First-principles data

With r2SCAN+SOC, we obtain for a sheet of Hf3TaSe8 (P2/m, #10) (2 layers thick) an E_vac − E_F of 5.05 eV.

Calculations on the (11-20) face of SrYZn2Ga2 (P-3m1, #164) (8.9-Å-thick slab) with HISS (remark: doubtful: it includes the strain energy of another functional's geometry) yield a surface energy of 1.22 J m-2.

Calculations on a S substitutional on Te (S_{Te}) (site 2 of 4) in GeBi4Te7 (P-3m1, #164) (1 out of 21) with rVV10 yield a substitution energy of -0.21 eV.

With PBEsol, we obtain for an Ag substitutional on Ir (Ag_{Ir}) (next to 8 Cu, 2 Ir and 2 Pt) in Ir3PtCu4 (C2/m, #12) (with 8.33% silver) a density of states within about 0.4 eV of the Fermi energy of 1.020 states/eV per atom.

Calculations on a vanadium substitutional on Si in tantalum disilicide (P3_112, #151) (1 out of 18) with PBEsol yield a density of states within about 0.4 eV of the Fermi energy of 0.354 states/eV per atom.

With HISS, we obtain for the (100) face of gadolinium(III) telluride (Pnma, #62) (11.9-Å-thick slab) a maximum site-projected spin moment of 7.083 μ_B.

Calculations on the (110) face of Fe2HfF8 (I-42m, #121) (7.0-Å-thick slab) with r2SCAN yield an electron affinity χ of 4.78 eV.

Calculations on a W substitutional on Ta (W_{Ta}) in TaCo3 (I4/mmm, #139) (1 out of 8) with MACE-MPA-0 (machine-learned potential) yield a substitution energy of 0.49 eV.

Calculations on a Zr substitutional on Ti (Zr_{Ti}) in B19 TiPt (with 25% zirconium) with r2SCAN yield a density of states within about 0.4 eV of the Fermi energy of 0.849 states/eV per atom.

With r2SCAN, we obtain for the (100) surface of IrCoNi2Al4 (I4mm) (8.0 Å film) a surface energy of 1.97 J m-2.

Calculations on Sr2SH2 (P-3m1, #164) with PET-MAD-S 1.6 (machine-learned potential) yield a Hill shear modulus of 35.29 GPa, a VRH Young's modulus of 83.98 GPa, a Poisson's ratio from the Hill-averaged bulk and shear moduli of 0.190, a longitudinal wave velocity of the polycrystalline aggregate of 5.279 km/s, a v_t (polycrystal) of 3.266 km/s and a Debye temperature from elastic wave velocities of 388.6 K.

Calculations on the (010) face of V3Al (Cmmm, #65) (4.2-Å-thick slab) with WC yield a computed bandgap of 0.00 eV. As measured, bulk V3Al (phase not stated) has a band gap of 0 eV (a metal, no gap).

Calculations on the (010) face of PtNi2 (C2/m, #12) (3.7-Å-thick slab) with HSE06 (remark: doubtful: the run may have ended in a false, metastable or unconverged electronic or spin state) yield a density of states within about 0.2 eV of the Fermi energy of 0.367 states/eV per atom, a spin polarisation in the vicinity of the Fermi level of -29.65 % and a maximum site-projected spin moment of 1.447 μ_B.

With r2SCAN, we obtain for a neutral vacant O site (Va_{O}) (next to 1 Al and 3 Ga) in Mg2Ga3AlO8 (R3m, #160) (supercell size: 28 atoms) a mean radial displacement of the defect's first coordination shell (positive outward) of 0.004 Å and a maximum atomic displacement in the host lattice of 0.100 Å.

Calculations on CdZn2STe2 (P3m1, #156) with SevenNet-0 (machine-learned potential) yield a lowest Γ-point phonon frequency excluding acoustic modes (imaginary reported as negative) of 34.26 cm-1.

With HSE06, we obtain for the (100) surface of HfNb2VC4 (I4/mmm) (4.4 Å film) (remark: doubtful) an E_vac − E_F of 3.27 eV.

Calculations on a Cl substitutional on S (Cl_{S}) (site 6 of 7) in MgCd2Zn4S7 (Cm, #8) (1 out of 14) with PBEsol yield a substitution energy of 1.09 eV.

Calculations on a Li substitutional on Zn (Li_{Zn}) (site 1 of 3) in EuZn11 (I4_1/amd, #141) (1 out of 22) with r2SCAN yield a density of states within about 0.4 eV of the Fermi energy of 0.626 states/eV per atom, a spin polarisation in the vicinity of the Fermi level of 68.72 %, a net spin magnetisation per cell of 14.02 μ_B and a maximum site-projected spin moment of 6.878 μ_B.

With r2SCAN, we obtain for a (100) film of HfNbAg (about 8 Å thick) a density of states within about 0.2 eV of the Fermi energy of 0.772 states/eV per atom.

With HSE06, we obtain for Hf substituting for Sc in ScNiZn4 (Pmma) (1 in 4) a substitution energy of 0.56 eV.

With r2SCAN, we obtain for a Pd substitutional on B (Pd_{B}) in boron nitride (F-43m, #216) (1 out of 27) a net spin magnetisation per cell of 3 μ_B.

Calculations on a Zn substitutional on As (Zn_{As}) (9-fold site) in CaRh6As4 (P-6m2, #187) (1 out of 12) with SG4 yield a density of states within about 0.4 eV of the Fermi energy of 0.489 states/eV per atom.

Calculations on a Rh substitutional on Ca (Rh_{Ca}) in scheelite-type calcium molybdate (1 out of 8) with DD-RSH-CAM yield a computed widest gap in the density of states around E_F of 5.522 eV, a computed ε(lowest unoccupied) − ε(highest occupied) of 5.522 eV, a net spin magnetisation per cell of 3 μ_B and a maximum site-projected spin moment of 2.576 μ_B. Experimentally, undoped CaMoO4 (tetragonal scheelite, I41/a) has a band gap of 4.5 eV (single crystal, optical absorption).

Calculations on the (101) face of Ti2Cr (I4/mmm, #139) (8.7-Å-thick slab) with LDA yield a density of states within about 0.2 eV of the Fermi energy of 1.707 states/eV per atom.